With PBEsol+D3(BJ), we obtain for silver bifluoride (R-3m) (constrained to the NaHF2 lattice) a calculated band gap of 1.10 eV.
Calculations on chromium sulfide bromide (Pmmn) (at a pressure of 4 GPa) with LDA yield a calculated band gap of 0.00 eV. In the lab, CrSBr (Pmmn) at ambient pressure shows an optical gap of 1.34 eV (295 K, exciton resonance from polarised reflectance).
With PBE+U, we obtain for the lithium hafnium manganese fluoride Li2Hf2MnF14 (C2/m) a volume of 13.6 Å³/atom.
With PBEsol, we obtain for the manganese tin carbide Mn3SnC (Pm-3m) a density of states within about 0.2 eV of the Fermi level of 0.822 states/eV per atom, a spin polarisation near the Fermi level of -34.84 % and a largest spin moment on one atom of 1.092 μB. Experimentally, Mn3SnC (Pm-3m) has an ordered moment of 2.4 μB (cubic antiperovskite, powder, for Mn, neutron diffraction).
Calculations on CaZnO2 (R-3m) (R3m order with 50% unlike pairs) with r2SCAN yield a lattice constant a of 3.228 Å, a lattice constant c of 30.70 Å, a density of 4.944 g/cm³ and a mean distance to the nearest neighbour of 2.231 Å.
With PBEsol, we obtain for the lithium bismuth titanium oxide LiBiTi2O6 (R3) (+1.5% biaxial strain parallel to (0001)) a hole mass (harmonic mean over directions) of 2.013 m_e, an energy relative to the unstrained cell of 3.890 meV/atom and a mean in-plane stress, positive in tension of 3.999 GPa.
With PET-OMAD-S+D3(BJ) (machine-learned potential), we obtain for 3R-tungsten disulfide (R3m) a lowest optical phonon at the zone centre (negative if imaginary) of 290.2 cm⁻¹.
With PET-OMat-S (machine-learned potential), we obtain for L12 ZrIr3 (Pm-3m) a bulk modulus of 261 GPa.
With PBEsol, we obtain for the calcium manganese oxide CaMn4O8 (R-3m) ((0001) biaxial strain, ε∥ = +1%, ε⊥ = 0) a net moment of 0.77 μB/atom.
Calculations on C14 Laves phase Fe2Ti with LDA yield a volume of 11.5 Å³/atom. As measured, it has a volume of 12.89 Å³/atom (diffraction).
With r2SCAN+rVV10, we obtain for hcp copper a volume of 11.4 Å³/atom. Experimentally, Cu (Fm-3m) has a volume of 11.49 Å³/atom (180 K, diffraction).
With SevenNet-0+D3(BJ) (machine-learned potential), we obtain for Be2HgS2Se (Imm2) an energy of formation of -0.70 eV/atom.
Calculations on CuTaS3 (Pnma) with PBEsol yield a lattice constant a of 9.390 Å, a lattice constant b of 3.474 Å, a lattice constant c of 11.70 Å, a density of 5.931 g/cm³, a mean distance to the nearest neighbour of 2.271 Å and a shortest distance from Ta to its first shell of neighbours of 2.299 Å. Experimentally, it has a = 9.49, b = 3.53, c = 11.82 Å (diffraction, on the paper's own axes).
Calculations on W2IrPt (Pmm2) (-1.5% biaxial strain in the (100) plane) with optB88-vdW yield a calculated band gap of 0.00 eV.
With GLLB-SC, we obtain for chalcopyrite copper gallium diselenide (I-42d) (+1% [001] uniaxial strain) a calculated band gap of 1.05 eV. Experimentally, unstrained CuGaSe2 (chalcopyrite, I-42d) has a band gap of 1.68 eV.
With PBEsol, we obtain for In2PAs (P-4m2) (+0.8% biaxial strain in the (110) plane) a lowest optical phonon at the zone centre (negative if imaginary) of 55.58 cm⁻¹.
With rVV10, we obtain for ordered W0.75Mo0.25Se2 (Imm2) (+3% [001] uniaxial strain) a lattice constant a of 3.334 Å, a lattice constant b of 26.17 Å, a lattice constant c of 5.983 Å, a density of 8.138 g/cm³, a mean distance to the nearest neighbour of 2.573 Å and a shortest distance from W to its first shell of neighbours of 2.573 Å.
With PBEsol, we obtain for Pd (Fm-3m) a volume of 14.6 Å³/atom. Experimentally, Pd (Fm-3m) has a volume of 14.75 Å³/atom (diffraction).
With PET-OMat-S (machine-learned potential), we obtain for K6S2HCl (C2) (remark: without LO-TO splitting) a top optical phonon of 664 cm-1.
With PBEsol, we obtain for NbPtSi2 (P21/m) (at 6 GPa) a lattice constant a of 4.847 Å, a lattice constant b of 3.248 Å, a lattice constant c of 7.454 Å, a density of 9.812 g/cm³, a mean distance to the nearest neighbour of 2.412 Å and a mean distance from the Pt site to its 6 nearest neighbours of 2.564 Å.
With PET-OMat-S (machine-learned potential), we obtain for PbSiGe2 (P-4m2) a lowest optical phonon at the zone centre (negative if imaginary) of 50.33 cm⁻¹.
With PBE0@PBE, we obtain for MgF2 (Pbcn) a calculated band gap of 10.07 eV. Experimentally, MgF2 (P42/mnm) has a band gap of 12.2 eV.
Calculations on Si2CGe (R3m) with PBE yield a volume of 15.4 Å³/atom.
Calculations on ordered Cd0.75Zn0.25Se (P3m1) with PET-OMAD-S (machine-learned potential) yield an energy of formation of -0.57 eV/atom.
Calculations on ordered Zr0.25Ti0.75O2 (Cmmm) (applied [100]–[010] shear of +4.5%) with RPBE yield a mean electron mass of 1.04 m_e.
Calculations on BaMnNiF7 (C2) with PBE+U yield an energy of formation of -3.09 eV/atom.
With PBE+D3(BJ), we obtain for ordered NbSTe0.5Se0.5 (R3m) (+1.5% biaxial strain parallel to (0001)) a calculated band gap of 0.00 eV.
With revPBE, we obtain for barium monosilicide (Cmcm) an energy of formation of -0.53 eV/atom. Measurements on it find a formation enthalpy of -100 kJ/mol (give or take 0.03, by Knudsen effusion).
Calculations on a 2D sheet of SnZrSSe3 with PBE (remark: doubtful) yield an electron affinity of 5.87 eV.
Calculations on the tin silicide SnSi5 (P3m1) with LDA yield an elastic constant C44 of 45.16 GPa, a Poisson's ratio (Hill average) of 0.265, a Vickers hardness (empirical estimate) of 6.895 GPa, a longitudinal speed of sound in a polycrystal of 6.586 km/s, a transverse speed of sound in a polycrystal of 3.722 km/s and an elastic Debye temperature of 441.5 K.
Calculations on ordered CsTa0.5Nb0.5O3 (Fm-3m) with r2SCAN yield a mean electron mass of 0.43 m_e.
With PET-OMAD-S (machine-learned potential), we obtain for the barium aluminum hafnium oxide BaAl2HfO6 (P4/mmm) (at a pressure of 6 GPa) a lowest optical phonon at the zone centre (negative if imaginary) of -224.1 cm⁻¹.